Calculated properties

Within hybrid DFT (HSE06), a scandium-for-gallium substitution in SC16 gallium(III) arsenide (substituted fraction x = 1/16) is found to have a calculated largest eigenvalue gap in the neighborhood of the Fermi level of 0.398 eV and a calculated HOMO-LUMO gap of 0.398 eV. Experiment gives undoped GaAs (cubic, F-43m) a band gap of 1.4 eV (298 K). A niobium-for-silicon substitution in chalcopyrite cadmium silicon arsenide (substituted fraction x = 1/8) was studied in hybrid DFT (HSE06) (remark: doubtful), where its calculated largest eigenvalue gap in the neighborhood of the Fermi level equals 0.840 eV, its net spin magnetization integrated over the cell equals 1 μB and its largest on-site spin moment equals 0.725 μB. As measured, undoped CdSiAs2 (I-42d) has a band gap of 1.6 eV. Within hybrid DFT (HSE06), Zn8SSe7 (space group P3m1) is found to have a calculated largest eigenvalue gap in the neighborhood of the Fermi level of 2.488 eV and a calculated HOMO-LUMO gap of 2.488 eV. Within DD-RSH-CAM, Cd substituting for La in fergusonite LaNbO4 (space group C2/c) (1 in 4) is found to have a calculated largest eigenvalue gap in the neighborhood of the Fermi level of 4.933 eV, a calculated HOMO-LUMO gap of 0.681 eV, a net spin magnetization integrated over the cell of 1 μB and a largest on-site spin moment of 0.343 μB. Experimentally, LaNbO4 (C2/c) has an optical gap of 4.35 eV (from a fit that allows for excitons, at an unstated temperature, by diffuse reflectance, on a powder).